Calculated properties

With r2SCAN+rVV10, we obtain for lead bismuth telluride (Pb3Bi2Te6) in Fddd, no. 70 (remark: without LO-TO splitting) an ω_max(Γ) of 125 1/cm.

Calculations on thallium platinum sulfide (Tl2Pt3S4) in Fddd, no. 70 with r²SCAN yield an E_form of -0.45 eV atom⁻¹.

Calculations on GeO2 in P-3m1 with r2SCAN+U yield a magnetic moment per atom of 0.00 μB/atom.

Calculations on cobalt scandium oxide (Co3ScO6) in C2/m, no. 12 with r²SCAN yield a mean atomic volume of 9.9 A^3/atom.

Calculations on Al9Sb5Te6 in Pmm2, no. 25 with r2SCAN+rVV10 yield an E_form of -0.34 eV atom⁻¹.

Calculations on the (110) face of cesium potassium bromide (CsK8Br) in I4/mmm, no. 139 with r2SCAN+rVV10 yield a surface energy of 0.14 J m⁻².

Calculations on potassium copper sulfide (KCuS) in Pnma, no. 62 with r²SCAN yield a high-frequency dielectric constant ε_∞ (r2SCAN) of 3.76.

Calculations on LiAlP2S6 in P-31c, no. 163 with HSE06+D3 yield a calculated band gap of 3.68 eV.

With r²SCAN, we obtain for ScIr3B in P-6m2 a mean atomic volume of 14.1 A^3/atom. When ScIr3B (Pm-3m) is measured, the volume is 12.79 Å³/atom (diffraction).

With r2SCAN+U, we obtain for CmVO4 in I41/a, no. 88 an E_form of -3.09 eV atom⁻¹.

With r2SCAN+U, we obtain for MgMnGe3O8 in P63mc, no. 186 a calculated band gap of 1.70 eV.

Calculations on the (01-12) face of cesium tantalum bromide (CsTaBr6) in R-3, no. 148 with r2SCAN+rVV10 yield a surface energy of 0.19 J m⁻².

With HSE, we obtain for CaHBr in P4/nmm, no. 129 a calculated band gap of 5.20 eV.

With r2SCAN, harmonic, we obtain for Mg2Si5O12 in I222, no. 23 a softest optical mode frequency at the Γ point (r2SCAN, negative for an unstable mode) of 19 1/cm, an ω_max(Γ) (r2SCAN, no LO-TO splitting) of 1173 1/cm, a softest cell-doubling zone-boundary phonon in r2SCAN (imaginary frequencies given as negative) of 38 1/cm, a phonon ω_min (r2SCAN, negative if imaginary, else 0) of 0 1/cm, an ω_max (r2SCAN) of 1202 1/cm and an average phonon frequency ⟨ω⟩ calculated with r2SCAN of 529 1/cm.

With PBEsol, with the gap widened to HSE06's, we obtain for beta-AgI in P63mc an electronic dielectric constant with a scissor shift to the HSE06 band gap of 4.5 and a total (electronic + ionic) dielectric constant with the gap shifted to that of HSE06 of 6.5.

With r2SCAN+rVV10, from the optical spectrum, we obtain for SrCuPF in P4/nmm an ω_p,intra of 3.59 eV.

With r²SCAN, we obtain for the (21-30) face of magnesium beryllium telluride (MgBe13Te14) in P3, no. 143 a surface energy of 0.38 J m⁻².

With r2SCAN, with independent particles, we obtain for Pa4Ru7As6 in Im-3m an optical constant k of the film at 365 nm of 3.07 and a refractive index n of the film at 365 nm of 3.15.

With r²SCAN, we obtain for Rb3Bi4O12 in Im-3m an E_form of -0.96 eV atom⁻¹.

Calculations on sodium tungsten oxide (NaW3O8) in Pmma, no. 51 with r2SCAN, for the best-conducting or the mean polarisation yield an energy of the first plasmon for the polarisation of highest conductivity or averaged over polarisations of 2.76 eV.

With r2SCAN+rVV10, we obtain for Li17Mg5Pd7Ge7Te4 in R3m, no. 160 a bulk modulus B of 56 GPa.

With r²SCAN, we obtain for WSi12As6 in P-1, no. 2 a shear modulus G of 25 GPa and an E-modulus of 67 GPa.

With r²SCAN, we obtain for vanadium rhenium silicide (V4ReSi3) in I4/mcm, no. 140 a ρ_calc of 7.47 g/cm3, a decomposition energy (negative if stable) of 86 meV atom⁻¹, a cohesive energy per atom of 5.53 eV atom⁻¹ and a Fermi-level density of states of 0.80 per eV per atom.

With strained cells' stresses (r2SCAN+rVV10), we obtain for BaTe3 in P-421m (temperature: 600, bands: hse06, carriers: holes, doping: 19) an input longitudinal modulus for the AMSET calculation of 55 GPa.

Calculations on the Ca-La-In compound Ca3La3In2 in R-3m, no. 166 with r²SCAN yield an E_form of -0.32 eV atom⁻¹.

With Boltzmann equation in r2SCAN+U, with Cr's mass set to 27, we obtain for chromium titanium vanadium oxide (Cr2TiV2O10) in P21/c, no. 14 (temperature: 300, mass of: Cr, mass: 27.0) (remark: without scattering by spins) a r2SCAN+U phonon thermal conductivity in the b direction at 300 K from the Boltzmann transport equation with one element's atomic mass changed of 14.30 W/m-K and a lattice thermal conductivity along the c axis at 300 K (BTE, r2SCAN+U, one element's mass altered) of 8.67 W/m-K.

Calculations on the (01-11) face of lead cadmium sulfide (Pb2CdS3) in P-3m1, no. 164 with r²SCAN yield a surface energy of 0.35 J m⁻².

With r²SCAN, we obtain for manganese iron nickel boride (Mn2FeNiB2) in Fmm2, no. 42 a bulk modulus B of 236 GPa.

Calculations on magnesium nickel manganese fluoride (MgNiMnF6) in P-421m, no. 113 (temperature: 300) with r2SCAN+U (remark: without scattering by spins) yield a largest principal value of the r2SCAN+U BTE lattice thermal conductivity tensor at 300 K of 8.38 W/m-K, a directionally averaged isotopically pure lattice thermal conductivity κ_lat at 300 K from the Boltzmann transport equation with r²SCAN+U of 7.35 W/m-K, a r2SCAN+U phonon thermal conductivity in the a direction at 300 K from Boltzmann transport theory of 6.78 W/m-K, a r2SCAN+U phonon thermal conductivity in the b direction at 300 K from the Boltzmann transport equation of 6.78 W/m-K and a r²SCAN+U Boltzmann transport lattice thermal conductivity κ_lat along [001] at 300 K of 8.38 W/m-K.

Calculations on CsSiAsTe in P63mc with HSE yield a calculated direct band gap of 2.36 eV.

Calculations on titanium tantalum carbide (TiTa3C4) in Pm-3m, no. 221 with HSE06, intrinsic part, bands filled at 300 K yield a spin Hall conductivity (HSE06) of -155 ħ/e S/cm and a collinear spin Hall conductivity from HSE06 with spins parallel to the spin current of 0 ħ/e S/cm.

With r2SCAN, from the optical spectrum, we obtain for niobium tungsten sulfide (NbWS4) in P-6m2, no. 187 an ω_p,intra of 2.25 eV.